DFT results

1. CsCaCl$_3$ (P6$_3$/mmc): r2SCAN formation energy -2.57 eV per atom
2. Hf3Nb2Ga3B (P63/mcm): r2SCAN formation energy -0.61 eV per atom
3. CoO (P4/nmm): r2SCAN+U+rVV10 formation energy -0.91 eV per atom; vs observed: CoO (Fm-3m): formation enthalpy = -1.233 eV/atom
4. Ba$_2$ZnN$_2$ (I4/mmm): HSE06 formation energy -0.42 eV per atom
5. Ca3AuN (Pm-3m): r2SCAN formation energy -0.84 eV per atom
6. Rb$_2$AgVS$_4$ (Fddd): PBE formation energy -0.98 eV per atom
7. LaAgCdCl6 (P-3): r2SCAN+rVV10 formation energy -1.83 eV per atom
8. K$_3$Cu$_3$NiF$_{12}$ (R$\bar{3}$m): r2SCAN formation energy -2.32 eV per atom
9. YCo$_{13}$ (Fm$\bar{3}$c): r2SCAN formation energy -0.03 eV per atom
10. Na(BF$_4$)Ne (Pc): r2SCAN formation energy -2.68 eV per atom
11. Na$_2$GaH$_5$ (I$\bar{4}$2d): r2SCAN formation energy -0.17 eV per atom
12. Ti$_3$Ni$_4$Be$_5$ (C2/m): r2SCAN formation energy -0.37 eV per atom